Simulation summary

* TiWHfC in P-6m2: r2SCAN meta-GGA DOS within ~0.2 eV of EF 0.798 states/eV per atom
* Co-Au-Al compound CoAuAl2 in Fm-3m, on the lattice of CoCuAl2: DFT (PBEsol) DOS within ~0.2 eV of EF 0.521 states/eV per atom, average band velocity magnitude at EF 5.672 10⁵ m/s, maximum site-projected spin moment 0.000 Bohr magnetons, direction-averaged Drude plasma frequency 6.584 eV, direction-averaged ρλ 7.430 10⁻¹⁶ Ω m²
* Pt2Ga3 in P-3m1, on the lattice of Ni2Ga3: r2SCAN meta-GGA DOS within ~0.2 eV of EF 0.143 states/eV per atom, direction-averaged Drude plasma frequency 6.244 eV, Drude ħω_p (ab-plane component) 6.863 eV, c-axis unscreened plasma energy 4.773 eV, direction-averaged ρλ 15.14 10⁻¹⁶ Ω m², resistivity–mean free path product in the basal plane 12.59 10⁻¹⁶ Ω m²
* hcp Ca, started as hcp: DFT (PBEsol) DOS within ~0.2 eV of EF 1.241 states/eV per atom, average band velocity magnitude at EF 3.255 10⁵ m/s, direction-averaged Drude plasma frequency 3.198 eV, Drude ħω_p (ab-plane component) 2.869 eV, c-axis unscreened plasma energy 3.771 eV, direction-averaged ρλ 21.79 10⁻¹⁶ Ω m²
* Ag-Al compound AgAl in P3m1, on the lattice of AgIn: PW91 (remark: doubtful) DOS within ~0.2 eV of EF 0.382 states/eV per atom, average band velocity magnitude at EF 8.194 10⁵ m/s
* kotulskite (PdTe): DFT (PBE) DOS within ~0.2 eV of EF 0.509 states/eV per atom, average band velocity magnitude at EF 5.705 10⁵ m/s
* B11 ZrAg in P4/nmm, +3.6% uniaxial strain along [110]: DFT (PBEsol) DOS within ~0.2 eV of EF 0.571 states/eV per atom, average band velocity magnitude at EF 4.603 10⁵ m/s, direction-averaged Drude plasma frequency 4.425 eV, direction-averaged ρλ 13.19 10⁻¹⁶ Ω m², E_strained − E_unstrained 11.09 meV per atom, uniaxial tensile stress (negative in compression) 5.003 GPa
* Ti-Al-Ru compound TiAl2Ru3 in P4/mmm: WC+SOC DOS within ~0.2 eV of EF 0.663 states/eV per atom
* PdIn in Pm-3m: rVV10 DOS within ~0.2 eV of EF 0.404 states/eV per atom, average band velocity magnitude at EF 9.044 10⁵ m/s, direction-averaged Drude plasma frequency 7.237 eV, Drude ħω_p (ab-plane component) 7.236 eV, c-axis unscreened plasma energy 7.238 eV, direction-averaged ρλ 9.202 10⁻¹⁶ Ω m²
* Ru3Mo in P4/mmm, on the lattice of W3Mo: AM05 DOS within ~0.2 eV of EF 1.893 states/eV per atom, maximum site-projected spin moment 0.001 Bohr magnetons
* AlB2-type LuB2 in P6/mmm: revPBE+D3(BJ) DOS within ~0.2 eV of EF 0.280 states/eV per atom, average band velocity magnitude at EF 6.930 10⁵ m/s, Hill-averaged shear modulus GH 194.0 GPa, aggregate Young's modulus Y (VRH) 433.4 GPa, stiffness matrix element C11 464.2 GPa, stiffness matrix element C12 41.90 GPa
* Nb-Mo-Pt compound NbMo5Pt2 in P-4m2: DFT (PBE) DOS within ~0.2 eV of EF 1.114 states/eV per atom
* A15 Nb3Sb, at 3 GPa: DFT-LDA (remark: doubtful) DOS within ~0.2 eV of EF 0.463 states/eV per atom
* Sb2GaP2As in I-4m2, on the lattice of In2GaP2As: DFT-LDA DOS within ~0.2 eV of EF 0.476 states/eV per atom
* C54 TiSi2 in Fddd, -2% biaxial strain in the (001) plane: DFT (PBEsol) DOS within ~0.2 eV of EF 0.362 states/eV per atom, direction-averaged Drude plasma frequency 5.224 eV, direction-averaged ρλ 11.83 10⁻¹⁶ Ω m², E_strained − E_unstrained 13.21 meV per atom, average of the two in-plane principal stresses (tension taken as positive) -7.968 GPa; vs experiment: unstrained TiSi2 (Fddd): plasma energy 4.2 eV (Drude fit to optical constants)
* Nb-Co-Al compound NbCo2Al in P4/mmm, on the lattice of NbRu2Al: DFT (PBEsol) DOS within ~0.2 eV of EF 0.636 states/eV per atom, average band velocity magnitude at EF 2.616 10⁵ m/s, spin polarization near the Fermi level 62.12 %, maximum site-projected spin moment 1.021 Bohr magnetons; vs experiment: unstrained NbCo2Al (Fm-3m): ordered moment 0.67 μB (for Co)